First-principles data

PBE gives the N_O defect (site 2 of 3) in BaSrRu2O6 (space group Imm2, no. 44) (x_N = 8.33%) a length of lattice vector a of 5.725 Å, a cell length b of 7.795 Å, a unit cell dimension c of 5.772 Å, an average distance from the impurity site to the 2 nearest atoms of 1.818 Å and a volume change per atom of -0.276 %.
PET-OMat-S (machine-learned potential) predicts that the neutral Y_Ta defect in M'-YTaO4 (space group P2/c, no. 13) (24-atom cell, μi = μi(pure element)) has an energy of formation of 3.94 eV.
HSEsol gives the Al_Ge defect in ordered Sn0.5Ge0.5O2 (space group Cmmm, no. 65) (on 1 of 4 sublattice sites) a calculated largest energy gap near the Fermi level of 2.042 eV, a M_tot per cell of 0.990 Bohr magnetons and a maximum local spin moment of 0.144 Bohr magnetons.
PBE+D3 gives Sr3Ca3Au2ZnHg (space group Amm2, no. 38) (remark: doubtful: it includes the strain energy of another functional's geometry) a Sr3Ca3Au2Hg2–Sr3Ca3Au2Zn2 mixing energy (Amm2 endmembers as reference) of 1.117 meV per atom.
PBE+D3(BJ) gives a 2D slab of HfVSe4 (space group P2/m, no. 10) (2-layer slab) an average nearest-neighbor distance of 2.553 Å, a thickness t measured between outermost atomic centres of 9.237 Å and a mean interlayer d-spacing of 5.985 Å.
PBEsol gives the neutral v_O defect (2-fold site) in tetragonal PbVO3 (30-atom simulation cell) a mean radial displacement of the defect's first coordination shell (positive outward) of 0.180 Å and a largest displacement of a host atom of 0.217 Å.
vdW-DF-cx gives the (100) surface plane of PdNi (space group Pmmn, no. 59) (8.1 Å slab) (remark: doubtful: it includes the strain energy of another functional's geometry) a surface energy of 2.44 J/m².
r²SCAN+D3(BJ) gives a 2D slab of α-AgF2 (space group Pbca, no. 61) (thickness 1 layer) a DOS within ~0.2 eV of EF of 0.777 states/eV per atom.
PBE predicts that InGaScAlO6 (space group Cm, no. 8) has a mean atomic volume of 11.9 Å³ per atom.
PBEsol predicts that B2 AlPd (space group Pm-3m) has a DOS within ~0.4 eV of EF of 0.310 states/eV per atom.
r²SCAN+rVV10 predicts that a 2D slab of Mo3S4SeTe (space group Cm, no. 8) (3-layer slab) (remark: doubtful) has an electron affinity of 3.89 eV.
HSE06 predicts that a thin film exposing the (11-20) face of SbAs (ca. 10 Å thick, outermost antimony exchanged for tin) (remark: doubtful: this k-mesh is coarse for a metal) has a vacuum work function of 4.69 eV.
PBEsol predicts that PbSnSSe (space group Pmm2, no. 25) has a length of lattice vector a of 4.183 Å, a cell length b of 5.925 Å and a unit cell dimension c of 4.284 Å.
PBEsol predicts that a neutral Al-on-Ga antisite (site 1 of 2) in In2GaAlN4 (space group P3m1) (48-atom cell) has a mean radial displacement of the defect's first coordination shell (positive outward) of -0.050 Å and a largest displacement of a host atom of 0.052 Å.
LDA gives 2H-SiC (space group P63mc) a mean atomic volume of 10.1 Å³ per atom. In experiments on it, the volume is 10.34 Å³/atom (diffraction).
PBE gives YScInN3 (space group Imm2, no. 44) a heat of formation of -1.07 eV atom⁻¹.
PBE predicts that ordered ZnS0.5Se0.5 (space group R3m, no. 160) (remark: doubtful: it includes the strain energy of another functional's geometry) has a heat of formation of -0.73 eV atom⁻¹.
PBEsol predicts that Nb2Rh5Cu2Al5 (space group P4mm, no. 99) has a heat of formation of -0.70 eV atom⁻¹.
MACE-MPA-0 (machine-learned potential) gives the neutral V_W defect in ordered W0.5Mo0.5Si2 (space group Cmmm, no. 65) (36-atom cell, μi = μi(pure element)) an energy of formation of 2.95 eV.
PBEsol predicts that the (110) surface of Li2PdIn (space group F-43m) (4.5 Å film) has a calculated Eg of 0.00 eV.
RPBE predicts that NaLiNb2O6 (space group R3, no. 146) has a calculated largest energy gap near the Fermi level of 3.154 eV and a calculated energy gap between occupied and unoccupied states of 3.154 eV.
PBE+D3 gives a 2D slab of BiSbSeTe2 (space group R3m, no. 160) (thickness 1 layer) a calculated minimum direct energy gap of 1.085 eV.
PBEsol+D3(BJ) predicts that the (11-20) surface plane of LaAgF4 (space group R-3m, no. 166) (8.3 Å slab) has a VBM depth below vacuum of 5.05 eV.
PBEsol predicts that the (0001) surface of alpha-Ga2O3 (space group R-3c) (6.7 Å film) has a VBM depth below vacuum of 7.20 eV.
HSE06@PBE predicts that the (010) surface plane of LiBeBO3 (space group P-1, no. 2) (4.0 Å slab) has an electron affinity of 1.28 eV.
PBEsol predicts that Ta substituting for Nb in NbSi3C4 (space group P3m1) (1 in 4) has a substitution energy E_sub of -0.18 eV.
PBE predicts that PtSn4 (space group Ccce, no. 68) (remark: doubtful: it includes the strain energy of another functional's geometry) has a heat of formation of -0.27 eV atom⁻¹.
PBE gives the Se_S defect (site 2 of 3) in Li2CdSnS4 (space group Pmn21, no. 31) (on 1 of 16 sublattice sites) a length of lattice vector a of 8.068 Å, a cell length b of 7.071 Å, a unit cell dimension c of 6.616 Å, an average distance from the impurity site to the 4 nearest atoms of 2.578 Å and a volume change per atom of 0.866 %.
PBE+D3(BJ) predicts that the (11-20) surface of Ge2SiC (space group R3m) (5.3 Å film) (remark: doubtful) has a DOS within ~0.2 eV of EF of 0.143 states/eV per atom.
GFN1-xTB (tight binding) gives HfSi2N4 (space group R3m, no. 160) a mean atomic volume of 10.1 Å³ per atom.
PBE gives Lu2TaNbO8 (space group P2, no. 3) a mean atomic volume of 12.5 Å³ per atom.
PBE gives the Au_Rh defect in RhAl3 (space group P4/mmm, no. 123) (on 1 of 8 sublattice sites) a DOS within ~0.4 eV of EF of 0.406 states/eV per atom.